DFT results

ZnMgO2 (space group #166), +0.75% biaxial strain in the (0001) plane
functional: WC
calculated bandgap energy: 2.30 eV
observed: ZnMgO2 (alloy, P63mc): band gap = 4.5 eV (film)